At the rVV10 level, SnZnSeTe in No. 160 shows a volume of 29.9 Å3/atom.

According to WC, D03 Cu3Al (-1.5% biaxial strain in the (110) plane) has a volume of 11.7 Å3/atom.

At the LDA level, β-HgS in F-43m (+1.5% biaxial strain in the (001) plane) shows a volume of 24.6 Å3/atom. Experiment gives unstrained HgS (F-43m) a volume of 25.05 Å³/atom (diffraction).

At the GGA-PBEsol level, RhCo3 in No. 187 shows a volume of 11.4 Å3/atom.

At the MACE-MPA-0 (machine-learned potential) level, Ga4AlAs5 in I-4 (+1% biaxial strain in the (001) plane) shows a volume of 23.8 Å3/atom.

According to GGA-PBEsol, CaPdP in No. 194 (-2% biaxial strain in the (10-10) plane) has a volume of 19.0 Å3/atom.

According to PET-OMat-S+D3(BJ) (machine-learned potential), HfSnS2Se2 in No. 164 has a volume of 23.6 Å3/atom.

At the MACE-MPA-0 (machine-learned potential) level, Sc4InGaN2 in No. 187 shows a volume of 16.6 Å3/atom.

At the HSE06 level, Pt3Ag in No. 25 shows a volume of 15.6 Å3/atom. In the lab, Pt3Ag (Pm-3m) shows a volume of 14.83 Å³/atom (diffraction).

According to GGA-PBEsol, L12 TiPd3 in No. 221 (-1% biaxial strain in the (111) plane) has a volume of 14.2 Å3/atom. Experimentally, unstrained TiPd3 (Pm-3m) has a volume of 13.94 Å³/atom (diffraction).

At the PBEsol+SOC level, Hg5Al2 in No. 139 (at 2.5 GPa) shows a volume of 19.7 Å3/atom.

According to r²SCAN, Ga2F3 in No. 12 has a volume of 14.2 Å3/atom.